Simulation summary

CuZr [Cm, No. 8] / PBEsol / density of states within about 0.2 eV of the Fermi level 0.987 states/eV per atom
TiTaRu2 [Pmma] / PBE / volume 15.3 Å³ per atom
CuZn₂I₆, 2D sheet / HSE06 (remark: doubtful: the k-mesh, or the interpolation on it, may be too coarse) / calculated band gap 0.00 eV
HfNbAlC [P-3m1] / PET-OMat-S (machine-learned potential) (remark: without LO-TO splitting) / highest zone-center phonon 617 cm⁻¹
WRe₃O₁₂ [Pmm2, No. 25], -0.8% uniaxial strain along [100] / LDA (remark: doubtful) / density of states within about 0.4 eV of the Fermi level 0.349 states/eV per atom
La3Ti2N3O4 [I-4m2] / r2SCAN+D3(BJ) / hole mass (harmonic mean over directions) 0.627 m_e
wurtzite boron nitride, +1.5% uniaxial strain along [0001] / PBEsol / mean transverse strain -0.081 %
Ga₄P₃N [P4̄3m, No. 215] / LDA (remark: doubtful) / density of states within about 0.2 eV of the Fermi level 0.028 states/eV per atom
GaBN₂ [R3m, No. 160] / PET-OMat-S (machine-learned potential) / bulk modulus 227 GPa
Ge3S2Se [Immm] / PBE0 (remark: doubtful: the step to a band edge, which was taken from another method's bands, may not hold here) / calculated band gap 0.00 eV
PtIn₂ [Fm3̄m, No. 225] / PBEsol / volume 21.6 Å³ per atom; vs experiment: volume = 21.48 Å³/atom (diffraction)
tin telluride [P6₃/mmc, No. 194], started as wurtzite / LDA / energy relative to the rocksalt structure 193.3 meV/atom
CoPtGeSi [P2₁, No. 4] / PET-OMat-S (machine-learned potential) / volume 14.0 Å³ per atom
ordered Cd₀.₂₅Mg₀.₅Zn₀.₂₅O [Pm, No. 6], +3.38% shear strain between [010] and [001] / PBEsol / mean distance to the nearest neighbour 1.989 Å / shortest distance from O to its first shell of neighbours 1.929 Å / longest distance from O to its first shell of neighbours 2.213 Å
SnPtS₄ [C2/m, No. 12] / r2SCAN (remark: doubtful: it includes the strain energy of another functional's geometry) / formation energy -0.51 eV per atom
Ru₂CoCu [Pmm2, No. 25] / PET-OMat-S (machine-learned potential) / volume 12.7 Å³ per atom